DFT results

With SCAN, we obtain for cadmium zinc oxide (CdZn$_2$O$_3$) (P3m1) a computed minimum direct band gap of 0.301 eV.
With PBEsol, we obtain for GeO$_4$Pb$_3$ (I4mm) (remark: doubtful: it relaxed to a cell whose proportions differ from the given one's by over 8%) a wavenumber of the lowest-lying optical phonon at the Brillouin zone centre (negative if imaginary) of 66.40 cm⁻¹.
Calculations on barium tantalum tin oxide (Ba$_2$TaSnO$_6$) (Fm-3m) with SCAN+rVV10 yield a DOS within ~0.2 eV of E$_F$ of 0.189 states/eV per atom.
With r2SCAN, we obtain for titanium tin oxide (TiSn$_3$O$_8$) (Immm) an enthalpy of formation of -2.2 eV/atom.
With HISS, we obtain for NaAgHgSiTe4 (I-4) a computed minimum direct band gap of 1.887 eV.
Calculations on ordered AlAs$_{0.75}$Sb$_{0.25}$ (Pmm2) (+1% biaxial strain in the (001) plane) with GFN1-xTB (tight binding) yield an energy difference ΔE with respect to the unstrained lattice of 0.990 meV atom⁻¹ and a mean in-plane stress σ$_∥$ (positive = tensile) of 0.684 GPa.
With r2SCAN, we obtain for Lu2GaTe (R-3m) a room-temperature resistivity of 39 μΩ-cm.
With PBEsol, we obtain for K$_3$Sc$_3$Se$_5$Te (Cm) an enthalpy of formation of -1.6 eV/atom.
With HSEsol, we obtain for intermetallic MgNb$_2$Ni$_3$ (P4/mmm) (+1.6% biaxial strain in the (001) plane) (remark: without LO-TO splitting) a top zone-centre optical mode of 288 cm⁻¹.
Calculations on As$_3$In$_7$N$_3$Sb (Imm2) with r2SCAN yield a DOS within ~0.4 eV of E$_F$ of 0.127 states/eV per atom.
With HISS+SOC, we obtain for Al$_4$GaN$_2$P$_3$ (I-4m2) (+0.8% biaxial strain in the (001) plane) a computed minimum direct band gap of 1.057 eV, an energy difference ΔE with respect to the unstrained lattice of 1.191 meV atom⁻¹ and a mean in-plane stress σ$_∥$ (positive = tensile) of 1.501 GPa.
Calculations on rhombohedral MoS$_2$ (+1% uniaxial strain along [0001]) with rev-vdW-DF2 (remark: without LO-TO splitting) yield a top zone-centre optical mode of 457 cm⁻¹. Experimentally, unstrained MoS2 (P63/mmc) has a highest zone-centre phonon of 470 cm⁻¹ (300 K, infrared reflectivity).
With HSE06, we obtain for CdHgSeTe (Pm) (-0.8% uniaxial strain along [001]) a V/N of 32 Å3/atom.
With PBEsol, we obtain for Ca$_4$Cl$_5$P (C2/m) (+2% uniaxial strain along [100]) a V/N of 27 Å3/atom.
Calculations on intermetallic RuNi$_2$Cu (P-6m2) with HSE06 yield an enthalpy of formation of 0.2 eV/atom.
Calculations on InSCl (P21/m) with r2SCAN+D3(BJ) (remark: without LO-TO splitting) yield a top zone-centre optical mode of 365 cm⁻¹.